Simulation summary

vdW-DF-cx predicts that alpha-AlO₂H has a volume per atom of 7.4 Å^3/atom. As measured, it has a volume of 7.38 Å³/atom (diffraction).
r²SCANh predicts that α-KHF2 (space group I4/mcm) has a calculated E_gap of 9.08 eV.
BEEF-vdW gives forsterite (Mg₂SiO₄) a cell length a of 10.359 angstrom, a cell parameter along the b axis of 6.064 angstrom and a length of lattice vector c of 4.811 angstrom. Experiment gives Mg2SiO4 (Pnma) a = 10.208, b = 5.985, c = 4.753 Å (295 K, diffraction, on the paper's own axes).
G₀W₀@HSE06 gives wurtzite MgTe (geometry from r2SCAN plus rVV10 nonlocal correlation) a calculated smallest direct gap of 4.21 eV. Measurements on it find a band gap of 3.49 eV (β, wurtzite, direct).
HSEsol gives orthorhombic TiBa₂Ge₂O₈ (space group #35) an electronic contribution to the dielectric constant of 3.15.
DFT-PBE gives CdI2-type MgI₂ a cell length a of 4.207 angstrom and a length of lattice vector c of 7.856 angstrom. In the lab, it shows a = 4.14, c = 6.9 Å (CdI2 type).
revPBE predicts that chalcopyrite MgSiP₂ (space group #122) has a cell length a of 5.782 angstrom and a length of lattice vector c of 10.313 angstrom. Experimentally, it has a = 5.718 Å (chalcopyrite, 298 K).
DFT (LDA) gives rhombohedral B₆P (space group #166) a volume per atom of 8.5 Å^3/atom.
DFT-r2SCAN predicts that GaP has an electronic contribution to the dielectric constant of 9.36. In experiments on GaP (F-43m), the electronic permittivity is 9.1 (optical dielectric constant).
DFT-r2SCAN predicts that B1 BaTe has a formation enthalpy of -2.12 eV atom⁻¹. In the lab, it shows a formation enthalpy of -269.6 kJ/mol.
QSGW with the vertex predicts that minium (Pb₃O₄) (r²SCAN-relaxed geometry) has a calculated E_gap of 2.96 eV. In experiments on Pb3O4 (P42/mbc), the band gap is 2.1 eV (diffuse reflectance spectroscopy).
r²SCAN0 gives CrB-type ScSi a formation enthalpy of -0.87 eV atom⁻¹.
revPBE predicts that ilmenite TiCoO₃ has a volume per atom of 10.6 Å^3/atom. In experiments on it, the volume is 10.31 Å³/atom (diffraction).
DFT-r2SCAN predicts that Tl-2212 (Cu₂CaBa₂Tl₂O₈) has a formation enthalpy of -1.71 eV atom⁻¹.
B3LYP predicts that rhombohedral BaLiB₉O₁₅ (space group #167) has a formation enthalpy of -2.78 eV atom⁻¹.
PBE+U predicts that cubic Fe₅Y₃O₁₂ (space group #230) has a spin moment per Fe atom of 3.87 μB. When it is measured, the ordered moment is 3.75 μB (garnet, for Fe, octahedral (a) site, polarized neutron diffraction).
DFT (LDA) predicts that Pb5Ge3O11 (space group P3) has a cell length a of 10.077 angstrom and a length of lattice vector c of 10.524 angstrom. When it is measured, a = 10.19, c = 10.624 Å (ferroelectric, trigonal P3).
rVV10 gives CsCl-type CsI (space group Pm-3m) a rigidity modulus μ of the isotropic aggregate of 8.84 GPa, a Young's modulus (isotropic average) of 22.3 GPa, a Poisson coefficient ν in the isotropic approximation of 0.258, an elastic stiffness coefficient c11 of 27.3 GPa, an elastic stiffness coefficient c12 of 9.3 GPa and an elastic stiffness coefficient c13 of 9.3 GPa. In the lab, it shows a shear modulus of 7.1 GPa (cubic, polycrystal, 293 K), a Young's modulus of 18 GPa (cubic, polycrystal, 293 K), a Poisson's ratio of 0.255 (CsCl type, 286 K, Hill average from single-crystal constants, ultrasonic pulse), a C11 of 24.5 GPa (single crystal, 293 K, ultrasonic) and a C12 of 6.61 GPa (CsCl type, single crystal, 298 K, adiabatic).
revTPSS gives γ-Si3N4 (space group Fd-3m) a sound velocity, longitudinal of 12.7 km/s, a transverse speed of sound of 7.99 km/s and a Θ_D of 1279 K. Experiment gives it a longitudinal speed of sound of 12.55 km/s (cubic spinel (gamma), ceramic, Brillouin scattering) and a transverse speed of sound of 7.84 km/s (cubic spinel (gamma), ceramic, Brillouin scattering). Experiment gives Si3N4 (phase not stated) a Debye temperature of 1150 K.
DFT-r2SCAN predicts that cattierite (CoS₂) has a rigidity modulus μ of the isotropic aggregate of 65.1 GPa, a Young's modulus (isotropic average) of 164 GPa, a Poisson coefficient ν in the isotropic approximation of 0.263, an elastic stiffness coefficient c11 of 182 GPa, an elastic stiffness coefficient c12 of 82.4 GPa and an elastic stiffness coefficient c13 of 82.4 GPa.
HSE06+D3 gives monoclinic V₃LiO₈ (space group #11) (remark: without LO-TO splitting) an ω_max(Γ) of 1125 1/cm.
DFT (LDA) predicts that thenardite-type Cd₂SiO₄ has an elastic stiffness coefficient c33 of 307 GPa, an elastic stiffness coefficient c44 of 22.8 GPa and an elastic stiffness coefficient c66 of 43.0 GPa.
rVV10 predicts that rock-salt CsF (space group #225) has a cell length a of 5.989 angstrom. Experimentally, it has a = 6.01 Å (cF8).
optB88-vdW predicts that orthorhombic Rb₃Ti₃O₂₀P₅ (space group #29) has a volume per atom of 14.0 Å^3/atom.